Mg4HfSiO8 (F-43m) by PBE0+D3(BJ)-ATM -> calculated band gap 6.88 eV
Re2Co4TlGa (R-3m) by DFT-PBE (remark: not the ground state) -> net magnetization 0.47 μ_B/atom
YScAlN3 (P3m1), +2.4% uniaxial strain along [1-100], other dimensions held by DFT (LDA) -> calculated direct band gap 1.348 eV
SnZnPF (P4/mmm) by DFT-PBE -> single-crystal elastic constant C33 181.0 GPa, single-crystal elastic constant C44 17.26 GPa, Voigt-Reuss-Hill Poisson ratio ν_VRH 0.323, isotropic aggregate V_P 3.806 km/s, speed of sound (shear waves, polycrystal) 1.946 km/s, θ_D from elastic constants 240.9 K
ordered Ga0.5Al0.5As0.5Sb0.5 (P3m1) by DFT-PBEsol -> V/N 25.7 Å³/atom
NaSb (P4/mmm), +2% biaxial strain in the (001) plane, other dimensions held by DFT-PBEsol -> lowest optical-branch frequency at the BZ center (negative for an imaginary mode) 105.0 cm⁻¹
gallium antimonide (P4/mmm), at 1.5 GPa by DFT-r2SCAN -> calculated band gap 0.00 eV [measured: GaSb (F-43m) at ambient pressure: band gap = 0.8 eV (80 K, optical absorption edge)]
NbReS4 (P-6m2) by r2SCAN+D3(BJ) -> density of electronic states g(E) within roughly 0.2 eV on either side of the Fermi level 0.671 states/eV per atom
Ga3SbAs2 (P3m1) by WC -> V/N 24.9 Å³/atom
δ-AuSn (P63/mmc), +2% uniaxial strain along [11-20], other dimensions held by LAK -> density of electronic states g(E) within roughly 0.2 eV on either side of the Fermi level 0.339 states/eV per atom, ⟨v_F⟩ 11.47 10⁵ m/s, strain energy 2.142 meV/atom, uniaxial stress σ (positive in tension) 1.362 GPa
YInN2 (R-3m) by DFT-PBEsol -> hole conductivity effective mass (directional harmonic mean) 0.614 m_0, G_VRH 86.10 GPa, isotropic Young's modulus in the Voigt–Reuss–Hill (VRH) scheme 221.4 GPa, single-crystal elastic constant C11 327.7 GPa, single-crystal elastic constant C12 110.2 GPa
Pb4C3Ge (P-4m2) by DFT-PBEsol -> density of electronic states g(E) within roughly 0.2 eV on either side of the Fermi level 0.181 states/eV per atom
Mn2AlGa2 (Cmmm) by DFT-r2SCAN (remark: doubtful: it includes the strain energy of another functional's geometry) -> ΔE_f -0.13 eV per atom
Rb2FeGe2O6 (C2221) by DFT-r2SCAN -> largest atomic spin magnetic moment 3.590 Bohr magnetons
As4Se4BrClI2, sheet, +1.5% uniaxial strain along a shortest lattice vector by DFT-PBEsol (remark: doubtful: the k-points may have missed a band edge, or a crossing of bands) -> conduction-band effective mass 0.23 m_0
ZnSiN2 (R3m) by DFT (LDA) -> hole conductivity effective mass (directional harmonic mean) 0.677 m_0, G_VRH 95.15 GPa, isotropic Young's modulus in the Voigt–Reuss–Hill (VRH) scheme 246.3 GPa, single-crystal elastic constant C11 352.6 GPa, single-crystal elastic constant C12 130.7 GPa
ordered RuGe0.5Si0.5 (P21) by DFT-PBE -> mass density 9.002 g/cm³, avg. NN distance r_NN 2.428 angstrom, length of lattice vector a 4.807 angstrom, cell length b 4.817 angstrom, length of lattice vector c 4.827 angstrom, cell angle beta (conventional cell) 91.06 deg
AgGaSeTe (P3m1), -1.6% uniaxial strain along [0001] by DFT-PBEsol -> V/N 21.9 Å³/atom
NaCuS (P4/nmm), +3% biaxial strain in the (001) plane by DFT-PBEsol -> strain energy 8.066 meV/atom, mean biaxial stress (tension positive) 2.563 GPa
PbSc2ZrO6 (I-42m) by SevenNet-l3i5 (machine-learned potential) -> ΔE_f -2.78 eV per atom
Lu4Ti3O12 (R-3), at 16 GPa by DFT-PBEsol -> conduction-band effective mass 1.28 m_0
TaNbCo6 (P-6m2) by PW91 -> density of electronic states g(E) within roughly 0.2 eV on either side of the Fermi level 0.912 states/eV per atom
SnCdSSe (R3m) by PET-OMAD-S (machine-learned potential) -> ΔE_f -0.48 eV per atom
Al5BN6 (P3m1), at 10 GPa by r2SCAN+rVV10 -> hole conductivity effective mass (directional harmonic mean) 0.860 m_0
Mo6PbSe4S4 (P-1), -0.5% biaxial strain in the (001) plane by GFN1-xTB (tight binding) -> strain energy 0.312 meV/atom, mean biaxial stress (tension positive) -0.409 GPa
LaSc2S4I (P4/mmm) by DFT-PBEsol -> single-crystal elastic constant C13 34.11 GPa, single-crystal elastic constant C33 71.57 GPa, single-crystal elastic constant C44 6.01 GPa, Voigt-Reuss-Hill Poisson ratio ν_VRH 0.377, isotropic aggregate V_P 4.668 km/s, speed of sound (shear waves, polycrystal) 2.075 km/s
TiSi2O6 (C2) by DFT-PBE (remark: doubtful) -> hole conductivity effective mass (directional harmonic mean) 3.008 m_0
ordered Ga0.75Al0.25P (Cm), -1% biaxial strain in the (010) plane by SevenNet-0 (machine-learned potential) -> strain energy 1.555 meV/atom, mean biaxial stress (tension positive) -1.195 GPa
TaW2N3 (P-62c), +2.4% biaxial strain in the (0001) plane by DFT-PBEsol -> density of electronic states g(E) within roughly 0.4 eV on either side of the Fermi level 0.465 states/eV per atom, strain energy 26.23 meV/atom, mean biaxial stress (tension positive) 16.57 GPa
WTiO4 (Cmmm) by DFT-PBE -> DOS at the Fermi level 0.632 states/eV per atom, G_VRH 109.7 GPa, isotropic Young's modulus in the Voigt–Reuss–Hill (VRH) scheme 284.5 GPa
β-Sn (I41/amd), -2.4% uniaxial strain along [110] by PET-OMAD-S (machine-learned potential) -> strain energy 2.825 meV/atom, uniaxial stress σ (positive in tension) -1.465 GPa
zinc zirconate (R3c) by PW91 -> calculated band gap 3.82 eV